Compound; Symmetry; Functional; Volume per atom [Å^3/atom]; expt.
IrSi; P21/c, no. 14; PBEsol; 14; IrSi (Pnma): volume 13.99 Å³/atom (diffraction)
Hf3VSe6Te2; Pm, no. 6; r²SCAN+D3(BJ); 26; -
Fe2Co; I4/mmm, no. 139; EAM (force field); 11; -
AgAuIn2Te8; P-1, no. 2; HSE12s; 31; -
FeCu2In4; Fmmm, no. 69; r2SCAN; 18; -
Hf6C3O2; C2/m, no. 12; PBEsol; 13; -
LaPdGeN; P4/nmm, no. 129; PET-OMat-S (machine-learned potential); 18; -
YPd6Sb; P4/mmm, no. 123; PBEsol; 16; -